According to DFT (PBEsol), Rb₂Se₃ in Cmc2₁, no. 36 (uniaxial [010] strain of -0.75%) has a directionally averaged hole effective mass (harmonic mean) of 1.329 m_0, an E_strain of 0.136 meV/atom and a uniaxial tensile stress (negative in compression) of -0.163 GPa.

According to PET-OMAD-S (machine-learned potential), Y₂Ga₃AlN₆ in Cm, no. 8 has a cell volume per atom of 13.0 Å³/atom.

At the DFT (PBEsol) level, Ni₂Zn₂SbAs in P4mm, no. 99 (uniaxial [001] strain of -1.5%) shows a density of states N(E) averaged over approximately E_F ± 0.2 eV of 0.398 states/eV per atom and a uniaxial tensile stress (negative in compression) of -2.219 GPa.

At the LAK level, CaCd₂S₃ in Cmmm, no. 65 shows a density of states N(E) averaged over approximately E_F ± 0.2 eV of 0.075 states/eV per atom.

According to DFT (PBEsol), MnHgSSe in P3m1, no. 156 (under 1 GPa pressure) has a lattice parameter a of 4.121 Å, a c lattice constant of 6.674 Å, a mass density of 6.202 g cm⁻³, an average nearest-neighbor distance of 2.432 Å, a minimum distance from S to its nearest neighbors of 2.335 Å and a longest S–neighbour distance in the first coordination sphere of 2.548 Å.

According to vdW-DF-C09, In₄Te₂SeS in P3m1, no. 156 (+1.5% (0001) biaxial strain, out-of-plane dimension fixed) (remark: doubtful: the gap is so narrow that the bands may be crossed or inverted) has a computed minimum direct band gap of 0.094 eV.

According to r2SCAN+D3(BJ)-ATM, CaZnC2O6 in R-3 has a cell volume per atom of 10.6 Å³/atom.

At the r2SCAN meta-GGA level, ThGeSe in I4/mmm (+2.4% uniaxial strain along [100], other dimensions held) shows a computed band gap of 0.00 eV.

At the DFT-LDA level, zinc blende magnesium telluride shows a B_0 of 39 GPa.

At the DFT (PBEsol) level, ordered Si₀.₅Sn₀.₅ in P6₃mc, no. 186 (remark: doubtful: the gap is so narrow that the bands may be crossed or inverted) shows a computed minimum direct band gap of 0.135 eV.

At the HSE06@PBE level, AlSb (aluminum antimonide) shows a computed band gap of 1.78 eV. Measurements on it find a band gap of 1.6 eV.

At the DFT (PBEsol) level, MgZn₅S₆ in Pmm2, no. 25 shows a directionally averaged hole effective mass (harmonic mean) of 0.401 m_0, a Voigt–Reuss–Hill shear modulus of 30.24 GPa, a VRH-averaged elastic modulus E of 79.94 GPa, a polycrystalline Poisson's ratio ν (Hill average) of 0.322 and an aggregate compressional wave velocity V_P of 5.495 km/s.